Simulation summary

According to MACE-MPA-0 (machine-learned potential), HgAlGaS4 in P2 (+1.5% shear strain between [010] and [100]) has an energy relative to the unstrained cell of 0.514 meV/atom and a shear stress of 0.464 GPa.
According to PBEsol, Y3GaO6 in Cmc21 has a volume of 13 Å³/atom.
At the LDA level, Rh2NiCu in Cm (+0.75% uniaxial strain along [100]) shows a density of states within about 0.2 eV of the Fermi level of 1.474 states/eV per atom, a mean Fermi velocity of 2.060 10⁵ m/s, an energy relative to the unstrained cell of 0.424 meV/atom and a uniaxial stress, positive in tension of 1.437 GPa.
At the PBE+D3 level, a 2D sheet of In3GaS4 (indium gallium sulfide) (remark: doubtful) shows an ionization energy of 6.4 eV.
At the revPBE level, Pb2HfTiO6 (lead hafnium titanium oxide) in P4/mmm shows an energy of formation of -2.3 eV/atom.
At the PET-OMat-S+D3(BJ) (machine-learned potential) level, SnPtS2Se2 in Pm shows a bulk modulus of 52 GPa.
At the PBEsol level, GeSi3O8 in C2 (+2.4% uniaxial strain along [010], other dimensions held) shows a mean distance to the nearest neighbour of 1.633 Å, a shortest distance from O to its first shell of neighbours of 1.619 Å and a longest distance from O to its first shell of neighbours of 1.744 Å.
At the MACE-MPA-0 (machine-learned potential) level, InGaSb2N4 in Pm shows a bulk modulus of 46 GPa.
According to PBEsol, rhombohedral aluminium carbide in R-3m (+3.6% (11-20) biaxial strain) (remark: doubtful) has a hole mass (harmonic mean over directions) of 0.644 m_e.
According to PET-OMAD-S (machine-learned potential), Cs2Sn2Cl5Br in Cmmm (remark: without LO-TO splitting) has a top optical phonon of 232 cm-1.
At the PBE level, ScTaO4 (scandium tantalate) in P21/c (-3.6% (001) biaxial strain) (remark: doubtful) shows a hole mass (harmonic mean over directions) of 2.381 m_e.
According to PBE, ScNbO4 (scandium niobate) in Cmmm has a longest distance from O to its first shell of neighbours of 2.170 Å.
According to TPSS, Sb2S2Te in I4/mmm (remark: doubtful) has a density of states within about 0.2 eV of the Fermi level of 0.133 states/eV per atom.
According to PBEsol, HfSn3O8 (hafnium tin oxide) in Pmmm has an energy of formation of -2.2 eV/atom.
According to LDA, PtNiTe2 (platinum nickel telluride) in R3m (+0.5% (0001) biaxial strain) has a volume of 20 Å³/atom.
At the PBE+D3(BJ) level, a 2D sheet of Cd2AsI shows a calculated smallest direct gap of 0.277 eV.
At the LAK level, Mn3Rh3Sn2 in P4mm shows a density of states within about 0.2 eV of the Fermi level of 0.425 states/eV per atom, a spin polarisation near the Fermi level of -50.24 % and a largest spin moment on one atom of 4.040 μB.
According to PET-OMat-S (machine-learned potential), Na2Zn2CSe in P4mm (+2.4% strain applied along the [001] axis) has an energy relative to the unstrained cell of 1.034 meV/atom and a uniaxial stress, positive in tension of 0.867 GPa.
At the PBEsol level, CrVP2 in P-3m1 shows a density of states within about 0.2 eV of the Fermi level of 0.475 states/eV per atom and a mean Fermi velocity of 3.081 10⁵ m/s.
According to PBE, PtNi3Ge2Si2 in Pm (-1.5% (001) biaxial strain) has a longest distance from Si to its first shell of neighbours of 2.752 Å and a strain normal to the (001) plane of 1.851 %.
At the PET-OMat-S (machine-learned potential) level, GeHf5N8 in I-4 (-1% (001) biaxial strain) shows a volume of 13 Å³/atom.
According to SevenNet-0 (machine-learned potential), Co4B3 (cobalt boride) in C2/c has an energy of formation of -0.3 eV/atom.
In experiments on ScN (Fm-3m), the highest zone-centre phonon is 340.7 cm⁻¹ (film, spectroscopic ellipsometry). At the revTPSS level, cubic scandium mononitride (remark: without LO-TO splitting) shows a top optical phonon of 327 cm-1.
At the revPBE level, TaTiSi2 (tantalum titanium silicide) in R-3m (remark: doubtful: it includes the strain energy of another functional's geometry) shows an energy of formation of -0.3 eV/atom.